We ran PET-OMat-S (machine-learned potential) on GeN$_{2}$Zn (R$\bar{3}$m) (biaxially strained by -1.2% in the (0001) plane) and found that its volume per atom is 10 Å³ per atom. In experiments on unstrained GeN2Zn (Pna21), the volume is 11.40 Å³/atom (diffraction).